Crystal; Space group; Case; Functional; Remark; Result; experimental value
monoclinic CuMnO2; -; -; DFT (PBE); -; spin moment at the Mn site 3.12 μ_B; ordered moment 3.03 μB (for Mn, 4 K, neutron powder diffraction)
Cs5P5Se12; P-4; -; RPBE; -; atomic volume 41 Å³/atom; volume 33.46 Å³/atom (292 K, diffraction)
EuOs4Sb12; Im-3; -; HSEsol; -; theoretical VBM–CBM gap 0.3 eV; -
perovskite KCuF3; I4/mcm; -; RPBE; in its own antiferromagnetic order; net magnetic moment μ 0.0 Bohr magnetons per atom; -
Bi2ZnB2O7; Pba2; -; optB88-vdW; -; atomic volume 12 Å³/atom; volume 12.13 Å³/atom (293 K, diffraction)
TiS3; P21/m; -; MS2; -; formation energy per atom -1.1 eV/atom; -
rock-salt LaP; Fm-3m; at the r2SCAN geometry; PBE0; -; theoretical VBM–CBM gap 0.7 eV; -
K2FeGe3Se8; P21; -; HSE06+D3; D3 may have made this false; theoretical VBM–CBM gap 2.2 eV; band gap 1.95 eV (monoclinic)
Ca3Fe2Si3O12 garnet; -; -; vdW-DF2; -; "elastic constant C33 236 GPa; elastic constant C44 70.4 GPa; elastic constant C66 70.4 GPa"; C44 85 GPa (andradite, garnet, single crystal, 298 K, 96 mol% andradite)
sellaite (MgF2); -; -; r²SCAN+rVV10; -; atomic volume 11 Å³/atom; volume 10.88 Å³/atom (diffraction)
brownmillerite-type Ca2Fe2O5; -; -; revPBE; -; atomic volume 13 Å³/atom; volume 12.40 Å³/atom (diffraction)
perovskite KMgF3; -; -; HSEsol; the highest of several; zone-centre longitudinal optic mode frequency 572 1/cm; -